Computed values

delta-aluminium oxide hydroxide (#31), T = 300 K; r²SCAN; lattice thermal conductivity 29 W/(m K); isotopically pure lattice thermal conductivity 29 W/(m K); lattice thermal conductivity in 100 nm grains 21 W/(m K); lattice thermal diffusivity 9.7 mm²/s; isochoric heat capacity 3.01 MJ/(m³ K); heat capacity weighted anharmonic linewidth percent of frequency 0.66 [expt.: thermal conductivity = 10.9 W/(m K) (polycrystal, 295 K, time-domain thermoreflectance)]
GaAlN2 (Pmc21), at 600 K; r²SCAN; lattice thermal conductivity 53 W/(m K); isotopically pure lattice thermal conductivity 54 W/(m K); lattice thermal conductivity in 100 nm grains 22 W/(m K); lattice thermal diffusivity 16 mm²/s; isochoric heat capacity 3.36 MJ/(m³ K); heat capacity weighted anharmonic linewidth percent of frequency 0.75
orthorhombic Li₅ReN₄ (#59), T = 600 K; r²SCAN; lattice thermal conductivity (a) 4.1 W/(m K); lattice thermal conductivity (b) 3.7 W/(m K); lattice thermal conductivity (c) 4.0 W/(m K)
Ca2Mo3O8 (P-1), at 600 K; r²SCAN+U; lattice thermal conductivity (a) 3.6 W/(m K); lattice thermal conductivity (b) 5.0 W/(m K); lattice thermal conductivity (c) 3.2 W/(m K)
rhombohedral CuGeAsS (#160), T = 300 K; r²SCAN; lattice thermal conductivity 15 W/(m K); isotopically pure lattice thermal conductivity 15 W/(m K); lattice thermal conductivity in 100 nm grains 6.4 W/(m K); lattice thermal diffusivity 7.7 mm²/s; isochoric heat capacity 1.90 MJ/(m³ K); heat capacity weighted anharmonic linewidth percent of frequency 1.4
monoclinic ordered Ge₀.₄₃₇₅Si₀.₅₆₂₅ (#6), T = 600 K; r²SCAN; lattice thermal conductivity 17 W/(m K); isotopically pure lattice thermal conductivity 17 W/(m K); lattice thermal conductivity in 100 nm grains 5.9 W/(m K); lattice thermal diffusivity 8.9 mm²/s; isochoric heat capacity 1.87 MJ/(m³ K); heat capacity weighted anharmonic linewidth percent of frequency 0.82
monoclinic copper difluoride, T = 300 K; r²SCAN; lattice thermal conductivity 6.4 W/(m K); isotopically pure lattice thermal conductivity 6.4 W/(m K); lattice thermal conductivity in 100 nm grains 5.4 W/(m K); lattice thermal diffusivity 2.1 mm²/s; isochoric heat capacity 3.07 MJ/(m³ K); heat capacity weighted anharmonic linewidth percent of frequency 3.0
tetragonal Cu₆TaVS₈ (#115), T = 300 K; r²SCAN; lattice thermal conductivity (a) 5.4 W/(m K); lattice thermal conductivity (b) 5.4 W/(m K); lattice thermal conductivity (c) 5.8 W/(m K)
rhombohedral GaAlCr₂O₆ (#146), T = 300 K; r²SCAN+U; lattice thermal conductivity (a) 18 W/(m K); lattice thermal conductivity (b) 18 W/(m K); lattice thermal conductivity (c) 20 W/(m K)
orthorhombic LiAuS (#70), T = 300 K; r²SCAN; lattice thermal conductivity 1.7 W/(m K); isotopically pure lattice thermal conductivity 1.7 W/(m K); lattice thermal conductivity in 100 nm grains 1.4 W/(m K); lattice thermal diffusivity 0.86 mm²/s; isochoric heat capacity 1.98 MJ/(m³ K); heat capacity weighted anharmonic linewidth percent of frequency 5.1
orthorhombic Mg₃CoO₄ (#65), T = 600 K; r²SCAN+U; lattice thermal conductivity (a) 13 W/(m K); lattice thermal conductivity (b) 12 W/(m K); lattice thermal conductivity (c) 14 W/(m K)
LaNiB3O7 (Cmme), at 600 K; r²SCAN+U; lattice thermal conductivity (a) 6.3 W/(m K); lattice thermal conductivity (b) 6.7 W/(m K); lattice thermal conductivity (c) 5.2 W/(m K)